Calculated properties

crystal	space group	system	method	remark	result	lab value
Ag2 Al1 In1 Te4	I-4	-	rSCAN	doubtful: it includes the strain energy of another functional's geometry	energy of formation -0.40 eV per atom	-
ordered W0.5Mo0.5O3	-	freestanding sheet, +1.5% biaxial strain in its plane	DFT (r2SCAN)	doubtful	electron affinity 7.98 eV	-
K2 O1 Se1	P-6m2	-	DFT (PBE)	doubtful	hole mass (harmonic mean over directions) 2.260 m_e	-
Ga4 N6 Sc1 Y1	Cm	-	GW (G0W0@PBE)	-	calculated smallest direct gap 3.680 eV	-
Cd1 Fe1 Te2	P-4m2	-	DFT (PBEsol)	doubtful	density of states within about 0.4 eV of the Fermi level 0.722 states/eV per atom	-
Cr1 F6 Nb1	I4/mmm	+3% biaxial strain in the (001) plane	DFT (PBE)	-	largest spin moment on one atom 3.673 μB; energy relative to the unstrained cell 19.11 meV/atom; mean in-plane stress, positive in tension 5.745 GPa	-
Mg2 O6 Ti1 Zr1	Fm-3m	-	DFT (PBE)	-	energy of formation -2.50 eV per atom	-
S2 Ti1	-	freestanding sheet, on the lattice of HfS2	DFT (PBE)	-	ionization potential 6.32 eV	-
Si1 Ti1	Cmmm	+2% biaxial strain in the (100) plane	DFT (PBEsol)	-	longest distance from Si to its first shell of neighbours 2.851 Å; strain normal to the (100) plane -1.994 %	-
Hf1 S2 Se2 Sn1	P3m1	+1.5% biaxial strain in the (0001) plane	PBE+D3(BJ)	doubtful	static permittivity 25.6	-
MoCrTe6	Fm-3m	-	RPBE	-	density of states within about 0.2 eV of the Fermi level 1.292 states/eV per atom; spin polarisation near the Fermi level 13.50 %; largest spin moment on one atom 2.543 μB	-
Al1 Ga1 Mn2 Sn2	P4mm	-	SCAN	doubtful: it includes the strain energy of another functional's geometry	energy of formation -0.10 eV per atom	-
Hf1 S4 Sn1	P-4m2	-	MACE-MPA-0 (machine-learned potential)	-	energy of formation -0.74 eV per atom	-
O6 Pb2 Sn1 Zr1	P4/mmm	-	DFT (r2SCAN)	-	volume 14.0 Å³ per atom	-
Hf1 O8 Si2 Sn1	I-4m2	-	DFT (PBEsol)	-	volume 10.8 Å³ per atom	-
Eu1 Gd1 Mg1 P2	Cmc2_1	-	PBE+U	-	energy of formation -1.01 eV per atom	-
Ge1 Mg1 Mn1	P4/nmm	-2.25% uniaxial strain along [001], other dimensions held	DFT (PBE)	-	net moment 0.68 μB per atom	-
Ge2CO6	C222	-	DFT (PBE)	doubtful	hole mass (harmonic mean over directions) 3.394 m_e	-
Al1 Co1 Ni1	F-43m	-	DFT (r2SCAN)	-	volume 13.6 Å³ per atom	-
perovskite KZnF3	Pm-3m	-	DFT (r2SCAN)	-	mean electron mass 0.46 electron masses	-
ordered Sn0.5Ge0.5O2	Cmmm	-	DFT (PBE)	-	volume 11.2 Å³ per atom	-
B2 Co1 Ni1	I-4m2	-	DFT (PBE)	-	calculated band gap 0.00 eV	-
pre-perovskite PbTiO3	I4/m	+1% uniaxial strain along [110]	MACE-MPA-0 (machine-learned potential)	-	volume 15.5 Å³ per atom	unstrained PbTiO3 (I4/m): volume = 14.65 Å³/atom (293 K, diffraction)
ordered Ga0.8Al0.2As	I-4m2	-	rSCAN	doubtful: it includes the strain energy of another functional's geometry	energy of formation -0.48 eV per atom	-